Calculated properties

ScCu<sub>2</sub>GaO<sub>4</sub> [P-3m1, #164] (uniaxial [0001] strain of -0.8%) was studied in PBE+U, where its calculated direct gap E<sub>g</sub>,dir equals 1.985 eV.
AgLiCaS<sub>2</sub> [I-4m2, #119] was studied in HSE06@PBE, where its calculated direct gap E<sub>g</sub>,dir equals 2.068 eV.
Measurements on unstrained Sb2SeTe2 (R-3m) find a band gap of 0.34 eV (296 K, optical transmission). Sb<sub>2</sub>SeTe<sub>2</sub> [R3m, #160] (uniaxial [1-100] strain of +1%) was studied in DFT-HSE06, where its calculated direct gap E<sub>g</sub>,dir equals 0.284 eV.
Within PBE0, NaInGeS<sub>4</sub> [P6<sub>3</sub>, #173] (under an applied pressure of 8 GPa) is found to have a calculated direct gap E<sub>g</sub>,dir of 3.259 eV.
LaLuAl2O6 [Imm2] was studied in rSCAN, where its calculated direct gap E<sub>g</sub>,dir equals 5.066 eV.
Sc2ZnSiO6 [P21/c] (+2.25% shear strain between [100] and [010]) was studied in DFT-PBEsol, where its calculated direct gap E<sub>g</sub>,dir equals 4.289 eV.
AlB<sub>2</sub>P<sub>2</sub>Sb [P3m1, #156] was studied in GW (G0W0@PBE), where its calculated direct gap E<sub>g</sub>,dir equals 1.140 eV.
Within GW (G0W0@PBE), Sn3S2Se4 [R3] (at 1 GPa) is found to have a calculated direct gap E<sub>g</sub>,dir of 1.290 eV.